First-principles data

Formula; Space group; experiment; Functional; Result
Cs₄NiOF₄; I4/mmm, no. 139; -; r2SCAN+U; volume 23.0 Å3/atom
TlBa2PaO6; P21/c; -; DFT-r2SCAN; enthalpy of formation -2.87 eV per atom
copper(I) iodide (CuI); Pmm2, no. 25; CuI (F-43m): band gap 3.1 eV (approximate value); vdW-DF-cx; calculated band-gap energy 0.14 eV
SrAu₂Si₂; I4/mmm, no. 139; volume 19.36 Å³/atom (diffraction); DFT-r2SCAN; volume 19.9 Å3/atom
Li2TiN2; P-3m1; -; DFT-PBE; volume 8.9 Å3/atom
ThHgPo3; Cmcm; -; DFT-HSE06; calculated band-gap energy 0.00 eV
TaWC; P4/mmm, no. 123; -; DFT-PBE; net magnetic moment μ 0.00 μB per atom
MnTa₂N₄; Fd3̄m, no. 227; -; DFT-r2SCAN; net magnetic moment μ 0.00 μB per atom
HoTiO₃Cl; C2/m, no. 12; -; r2SCAN+rVV10; enthalpy of formation -3.49 eV per atom
barium monoferrite (BaFe₂O₄); C2, no. 5; BaFe2O4 (Cmc21): volume 15.47 Å³/atom (diffraction); r2SCAN+rVV10; volume 15.8 Å3/atom
K₃(SeO₄)F; I4/mcm, no. 140; -; DFT-r2SCAN; volume 16.8 Å3/atom
TiMn₂Au₂; I4/mmm, no. 139; -; DFT-r2SCAN; "largest local moment 4.02 μB; saturation magnetization 0.00 T; magnitude of the spin polarisation P at the Fermi energy 0.0 %; ferromagnetic stabilization energy relative to the lowest competing magnetic order -174 meV per magnetic atom"